Calculated properties

Crystal; Space group; System; experiment; Theory; Remark; Result
AuAg9In2; Cmmm; -; -; rSCAN; -; density of states within about 0.4 eV of the Fermi level 0.277 states/eV per atom
Sb4S3Se3; P2/m, No. 10; 2D sheet, layer count 1; -; PBE+D3(BJ); -; electron affinity 4.94 eV
rocksalt HfC; Fm-3m, No. 225; -; -; DFT-PBE; -; density of states within about 0.4 eV of the Fermi level 0.138 states/eV per atom
1T-HfS2; P-3m1; sheet, 2 layers; -; PBE0@PBE; -; calculated smallest direct gap 3.731 eV
WGe2; I4/mmm; -; -; DFT-PBE; -; volume 15.4 Å³/atom
AlGaSeS2; Cm, No. 8; -; -; PET-OMAD-S (machine-learned potential); -; volume 19.8 Å³/atom
cubic Li2S; -; (110) face, 4.0 Å thick; -; DFT-r2SCAN; -; surface energy 0.56 J/m2
CaBe2As2 (calcium beryllium arsenide); P-3m1, No. 164; neutral Ca_i, cell size N_atoms = 45; -; DFT-PBE; -; "calculated widest gap near the Fermi level 0.526 eV; calculated gap between filled and empty levels 0.000 eV"
ZnS (zinc sulfide); -; (110)-cut slab, thickness of about 10 Å, with substitution of the outermost S by O; -; HSE06+D3(BJ); -; ionization potential 6.18 eV
intermetallic WMo2; Fmmm, No. 69; (010) face, 11.1 Å thick; -; rev-vdW-DF2; -; work function 4.80 eV
Mg3Zn2O5 (magnesium zinc oxide); R-3m, No. 166; neutral V_Zn, cell size N_atoms = 40; -; DFT-PBEsol; -; "net spin moment of the cell 1.948 μB; largest spin moment on one atom 0.177 μB"
MgZnO2 (magnesium zinc oxide); Pmmn, No. 59; F_O (next to 2 Mg and 4 Zn), -2% (010) epitaxial strain, dopant fraction 1/16; -; DFT-PBEsol; -; substitution energy 1.40 eV
intermetallic NiFe; C2/m, No. 12; -; NiFe (P4/mmm): volume = 11.49 Å³/atom (diffraction); EAM (force field); -; volume 11.3 Å³/atom
SrBaH3NO6; P-6, No. 174; -; -; rSCAN; -; volume 12.2 Å³/atom
VSn2PtS8 (vanadium tin platinum sulfide); P2, No. 3; 2D sheet, 2 monolayers; -; PBE+D3(BJ); doubtful: the cells may differ in a second way, such as a distortion that only some of them made, so their differences needn't come from the stated change; work function 5.83 eV
La10Sn6ICl; P-31m; -; -; DFT-r2SCAN; -; volume 32.1 Å³/atom